Calculations on MgMnZn4Se6 in No. 174 with HSE yield a calculated bandgap of 1.06 eV.
With r²SCAN, we obtain for MgLaPd2Ge2 in P-3m1 a calculated bandgap of 0.00 eV.
Calculations on ScHf3N4 in No. 221 with N12 yield a calculated bandgap of 0.00 eV.
Calculations on a 2D slab of ordered Hf0.75Ti0.25S2 in No. 166 (3 layers) with HSE06+D3 yield a calculated bandgap of 1.47 eV.
Calculations on Nb2Si (100) in No. 140 (9.2 Å film) with HSE yield a calculated bandgap of 0.00 eV.
Calculations on HfZrCo2Ni2In2 in P-4m2 with HSE12s yield a calculated bandgap of 0.00 eV.
With LDA, we obtain for TiAl5 in No. 65 a calculated bandgap of 0.00 eV.
With HSE, we obtain for BeAg2SnS4 (100) in No. 82 (5.6 Å film) a calculated bandgap of 2.86 eV.
With WC, we obtain for NaLi2Ba3SbBi2 in No. 38 a calculated bandgap of 0.66 eV.
Calculations on Mg4Cu2Zn (0001) in No. 166 (21.1 Å film) with HSE yield a calculated bandgap of 0.00 eV.
With HSE, we obtain for Ta2Ru5As in No. 55 a calculated bandgap of 0.00 eV.
Calculations on a 2D slab of ordered GeS0.5Se0.5 in No. 26 (3 layers) with LDA yield a calculated bandgap of 0.57 eV. Experimentally, bulk GeS0.5Se0.5 (alloy, Pnma) has a band gap of 1.38 eV (polarised absorption and photoreflectance).
Calculations on Pt5Ni7 in C2/m with HSE yield a calculated bandgap of 0.00 eV.
With HISS, we obtain for SnTe2 in No. 137 a calculated bandgap of 0.65 eV.
Calculations on the (110) surface of Fe3Co2Ni3 in P4mm (8.6 Å film) with r²SCAN yield a calculated bandgap of 0.00 eV.
Calculations on Sr4ZnIn3 in No. 123 with r²SCAN+D4 yield a calculated bandgap of 0.00 eV.